Calculated properties

r2SCAN+rVV10 predicts that 3R-Ta2CS2 has a volume of 15.9 Å³ per atom. DFT-r2SCAN gives Ge3 La2 Rh7 (#187) a formation energy per atom of -0.71 eV/atom. DFT-r2SCAN predicts that LiY2Ir3 (P63/mmc) has a B_0 of 151 GPa. HSEsol predicts that Ag1 Br6 Cs2 Na1 (#139) has a computed E_gap of 0.92 eV. derived from spin-polarised G₀W₀@HSE06 gives O3-KCrS2 (start: HSE06) a G₀W₀ quasiparticle gap opening relative to HSE06 of 0.84 eV. DFT-PBE predicts that quadruple perovskite CaCu3Mn4O12 (#204) has a net magnetization of 0.45 μB per atom. r2SCAN+rVV10 gives Y2BiO3Br3 (Pmmn) a formation energy per atom of -2.62 eV/atom. r2SCAN+rVV10 gives As4 K4 Mn2 Si1 (#121) a maximum altermagnetic splitting ΔE_max of 0.60 eV and an altermagnetic (AM) stabilisation energy ΔE = min(E_non-AM) − min(E_AM) of 0.5 meV per magnetic atom. DFT-PBE predicts that Ir2 Ti1 (#62) has a volume of 14.8 Å³ per atom. r2SCAN+rVV10 predicts that AcRuP (P63/mmc) has a theoretical density of 9.08 g/cc, an E_compound − E_competing phases of 209 meV atom⁻¹, a cohesive energy of the solid of 5.65 eV/atom and a Fermi-level density of states of 0.91 per eV per atom. DFT-r2SCAN predicts that K4ScCr2F12 (I41md) has a formation energy per atom of -3.30 eV/atom. r2SCAN+U gives Ba2CoMnO6 (Pmma) a largest atomic magnetic moment of 2.52 Bohr magnetons, a μ_0M_s of 0.00 T and an energy by which FM order is favored over the best competing order of -61 meV per magnetic atom. r2SCAN+rVV10 gives Br2 Cs1 In1 (#26) a computed E_gap of 3.03 eV. r2SCAN+U gives LiCoGe2O6 (C2/c) a volume of 10.0 Å³ per atom. DFT-PBE gives GaPO4 (Pc) a computed E_gap of 4.51 eV. Experimentally, GaPO4 (P3121) has a band gap of 7.1 eV. DFT-HSE06 predicts that S1 Sn1 (#40) has a computed E_gap of 0.69 eV. In experiments on S1 Sn1 (orthorhombic, distorted NaCl), the band gap is 1.09 eV (300 K, direct).